Computed values

With HSE, we obtain for Cs6ZrTeF8 (space group Fm-3m, cubic) a computed band gap of 2.63 eV.

With r2SCAN, against HSE06's band edges, we obtain for P on S's site in La3CuSiS7 (space group P63) a defect's acceptor level, above the valence-band top of 0.87 eV and a defect's deepest level, from the nearer band edge of 0.87 eV.

Calculations on PbSeO3 (space group P21/m) with an optimally tuned hybrid (PBE-based, with a spin-orbit correction) yield a computed excess of the least direct gap over the band gap, by the optimally tuned hybrid of 0.00 eV.

Calculations on a neutral O vacancy defect in tetragonal Y2Ge2O7 with r²SCAN yield a change of the net moment by a vacancy of 0.00 μB.

Calculations on Hf2(CN2)N2 (space group P-3m1) with r²SCAN yield a net magnetic moment of 0.00 μB/atom.

With r2SCAN+rVV10, we obtain for KGaTi2O6 (space group Cmcm, orthorhombic) a formation energy of -2.89 eV/atom.

Calculations on Lu3BiS6 (space group P21/m) with r2SCAN+rVV10 yield a computed band gap of 1.84 eV.

With GGA-PBEsol, we obtain for Hf2Ni2Sn (space group P42/mnm, tetragonal) a volume of 16.3 Å³/atom.

Calculations on Re5RuN2 (space group Pmm2) with r²SCAN yield a shear modulus of 213 GPa and a Young's modulus of 545 GPa.

Calculations on Ba3HgMn2(SO4)6(2-1-12) (space group P312, trigonal) with r2SCAN+U yield a surface energy of 0.43 J/m2.

With HSE, we obtain for MgPH (space group C2, monoclinic) a net magnetic moment of 0.00 μB/atom.

Calculations on Cu2ZnSiSe4 (space group P-42m, tetragonal) with HSE06 with spin-orbit coupling yield an excess of the least direct gap over the band gap by HSE06 with spin-orbit coupling of 0.29 eV and a narrowing of HSE06's band gap by spin-orbit coupling of 0.08 eV.

With r²SCAN, we obtain for UPt3 (space group P63/mmc) a bulk modulus of 205 GPa. As measured, it has a bulk modulus of 209 GPa.

Calculations on the dilute limit of Al doping in Mo8AlSi15 (space group P4mm, tetragonal) with r²SCAN yield a heat of solution of the dopant of -0.52 eV, a heat of solution of the dopant at saturation of -0.10 eV and a change of volume by one atom of the dopant of 2.2 Å³.

With r²SCAN, we obtain for ScIn7O12 (space group C2/c, monoclinic) a formation energy of -2.09 eV/atom.

Calculations on AgBe4Au7O16 (space group C2/m, monoclinic) with r2SCAN+rVV10 yield a shear modulus of 54 GPa and a Young's modulus of 142 GPa.

Calculations on SrAl2Te4 (space group P4/nbm, tetragonal) with HSE yield a computed band gap of 2.16 eV.

Calculations on PdPtGe (space group I-4m2) with r²SCAN yield a density of 12.54 g/cm³, an energy above competing phases of 41 meV/atom, a cohesive energy of 5.00 eV/atom and a states at Fermi level of 0.26 per eV per atom.

Calculations on CuMo3Te4 (space group P-1, triclinic) with r2SCAN+rVV10 yield a net magnetic moment of 0.00 μB/atom.

Calculations on CaMg4Te5 (space group R-3m, rhombohedral) with evGW0 from r2SCAN yield a least direct gap by evGW0 of 2.78 eV.

Calculations on NaLi2In3Rh4F24 (space group R-3) with r²SCAN yield a formation energy of -2.38 eV/atom.

Calculations on Na2O2 (space group Cmce) with r²SCAN yield a density of 2.54 g/cm³, an energy above competing phases of 11 meV/atom and a cohesive energy of 3.14 eV/atom. In experiments on Na2O2 (P-62m), the density is 2.55 g/cm³ (293 K).

Calculations on Ruddlesden-Popper Sr2TiO4 with HSE yield a computed band gap of 3.54 eV. When it is measured, the optical gap is 3.46 eV (from a Tauc plot for an indirect gap, at an unstated temperature, by diffuse reflectance, on a powder).

Calculations on Cu2Sc5Te8 (space group R-3m, rhombohedral) with rev-vdW-DF2 yield a volume of 26.9 Å³/atom.